Simulation summary

r2SCAN+rVV10 run on K16Si8PoSe7S16 in Cm finished: V/N = 28.4 Å^3/atom
DFT-PBEsol run on NiPdSi2 in P21/m finished: V/N = 13.2 Å^3/atom
DFT (r2SCAN) run on triclinic Cs8Cd8In7TiF48 in P-1 finished: V/N = 17.9 Å^3/atom
DFT (r2SCAN) run on trigonal Bi4As2Se3 in P-3m1 finished: V/N = 29.7 Å^3/atom
r2SCAN+U run on orthorhombic Ni2NbBO6 in Pnma finished: V/N = 9.8 Å^3/atom [observed: volume = 9.73 Å³/atom (diffraction)]
DFT (r2SCAN) run on triclinic Ti53InC27N27 in P1 finished: V/N = 9.9 Å^3/atom
DFT-PBEsol run on tetragonal ZrInAl in I41/amd finished: V/N = 19.5 Å^3/atom
DFT (r2SCAN) run on cubic Au2HfAl in Fm-3m finished: V/N = 17.8 Å^3/atom
DFT-PBEsol run on cubic iron monosilicide in Pm-3m finished: V/N = 10.2 Å^3/atom
DFT (r2SCAN) run on tetragonal HoTh2Si2 in P4/mbm finished: V/N = 25.0 Å^3/atom
DFT (r2SCAN) run on monoclinic Zr5Co2 in C2/c finished: V/N = 19.7 Å^3/atom
r2SCANh run on monoclinic Sr3Zr4Sn(AsO4)8 in Cm finished: V/N = 15.3 Å^3/atom
r2SCAN+rVV10 run on tetragonal cesium lead iodide dibromide in P4/mbm finished: V/N = 41.5 Å^3/atom
r2SCANh run on orthorhombic BaSnO2 in Pbcm finished: V/N = 19.9 Å^3/atom
hybrid DFT (HSE06) run on orthorhombic Tb3GaO6 in Cmc21 finished: V/N = 13.4 Å^3/atom [observed: volume = 13.64 Å³/atom (diffraction)]
r2SCANh run on Pb16Ti15WO48 in Fm-3m finished: V/N = 12.1 Å^3/atom
DFT (r2SCAN) run on monoclinic Zr3C2 in C2/m, spin-unpolarized finished: V/N = 15.7 Å^3/atom
DFT (r2SCAN) run on hexagonal Gd3CoAl3Si2 in P-62m finished: V/N = 19.2 Å^3/atom
DFT (r2SCAN) run on rhombohedral CdMo6Se8 in R-3 finished: V/N = 21.0 Å^3/atom
hybrid DFT (HSE06) run on orthorhombic In2WO6 in P212121 finished: V/N = 12.3 Å^3/atom
DFT (r2SCAN) run on L12 Pt3Sn finished: V/N = 16.3 Å^3/atom [observed: volume = 16.00 Å³/atom (diffraction)]
DFT (r2SCAN) run on tetragonal Ca3YIn4 in P4/mmm finished: V/N = 27.8 Å^3/atom
r2SCAN+rVV10 run on rhombohedral CdGaSbSe in R3m finished: V/N = 28.4 Å^3/atom
hybrid DFT (HSE06) run on monoclinic Y3Cu4W8SbO32 in C2 finished: V/N = 12.5 Å^3/atom